C10H12O14Y2 (P-1): theory against experiment

Volume
- calculated, r2SCAN+rVV10: 9.52 Å³/atom
- lab: 9.95 Å³/atom (295 K, diffraction)